Formula & Space group & Theory & Cell volume per atom [Å³ per atom] & observed \\
\hline
Sn2Rh & I4/mcm, #140 & r²SCAN & 20 & volume = 19.25 Å³/atom (diffraction) \\
Sc8ThN9 & P-31m & r²SCAN & 12 & - \\